DFT results

formula; space group; system; measured; method; V/N [Å³/atom]
In3Al2N2P3; R3m, No. 160; -; -; optB86b-vdW; 19.5
HgSiF6; R-3; -; -; AM05; 12.2
In2AlGaS4; I-42m, No. 121; -; -; DFT-PBEsol; 22.2
Ga; R-3m; -; Ga (Cmcm): volume 18.68 Å³/atom (257 K, diffraction); DFT-HSE06; 22.2
Sr2Pd2Ag; C2/m, No. 12; -; -; PET-OMAD-S (machine-learned potential); 23.5
LaScPt2Zn; I-4m2; +1.5% biaxial strain in the (001) plane; -; r2SCAN+SOC; 21.1
Cu6SnGe; P-6m2, No. 187; -; -; r2SCAN-L; 13.6
hexagonal Li3Sb; -; -; volume 19.88 Å³/atom (diffraction); MS1; 19.5